{"formula": "LiMgPdSn-type GaCoFeMn", "case": "+1.5% biaxial strain in the (001) plane", "xc": "LDA", "net magnetic moment μ [μ_B/atom]": 0.8, "experiment": "unstrained GaCoFeMn (F-43m): saturation moment per atom = 0.8 μB (5 K, SQUID magnetometry)"}
{"formula": "B7N3P3As", "sg": "Imm2, orthorhombic", "case": "+2.4% uniaxial strain along [001], other dimensions held", "xc": "r²SCAN", "computed minimum direct energy gap [eV]": 0.610}
{"formula": "sodium lead cobalt hydride NaPbCoH6", "sg": "F-43m, cubic", "xc": "B3PW91", "computed band gap Eg [eV]": 3.1}
{"formula": "intermetallic Co7Sn", "sg": "Fm-3m, cubic", "xc": "PBEsol", "mean atomic volume [A^3/atom]": 11}
{"formula": "barium strontium aluminum fluoride BaSrAl2F10", "sg": "Imm2, orthorhombic", "xc": "HSE06", "mean atomic volume [A^3/atom]": 15}
{"formula": "GeSb", "sg": "R3m, rhombohedral", "case": "on the lattice of SiSb", "xc": "mBEEF", "N(E) within ~0.2 eV of EF [states/eV per atom]": 0.053}
{"formula": "La5KS8", "sg": "I-4", "xc": "SevenNet-l3i5 (machine-learned potential)", "elastic constant C44 [GPa]": 27.92, "Poisson's ratio (Voigt–Reuss–Hill average)": 0.303, "polycrystalline P-wave velocity [km/s]": 4.630, "transverse elastic wave velocity in the polycrystal [km/s]": 2.462, "θD from the mean sound velocity [K]": 282.2}
{"formula": "intermetallic NiAg6", "sg": "I4/mmm, tetragonal", "xc": "AM05", "remark": "doubtful: the average over energy may be far from the value at the Fermi level itself, and can even change the other way", "N(E) within ~0.2 eV of EF [states/eV per atom]": 0.443}
{"formula": "C5H5NO3S", "sg": "P2_1/c, monoclinic", "case": "at 4 GPa", "xc": "HSE06+D3(BJ)", "remark": "doubtful", "harmonic average of the effective mass of holes over crystal directions [m_e]": 3.730}
{"formula": "Al4N2PSb", "sg": "Amm2", "xc": "r²SCAN", "mean atomic volume [A^3/atom]": 16}
{"formula": "perovskite NiLuO3", "sg": "Pnma, orthorhombic", "case": "+4.5% shear strain between [010] and [100]", "xc": "HSE06", "computed band gap Eg [eV]": 0.0}
{"formula": "AlCo2Mn2Ti2Ge", "sg": "P-4m2, tetragonal", "xc": "PBEsol", "mass per unit volume [g/cc]": 7.336, "mean nearest-neighbour distance [Å]": 2.491, "a-axis lattice constant [Å]": 4.076, "c-axis length [Å]": 5.764, "avg. NN distance at the Co site (8 neighbors) [Å]": 2.496}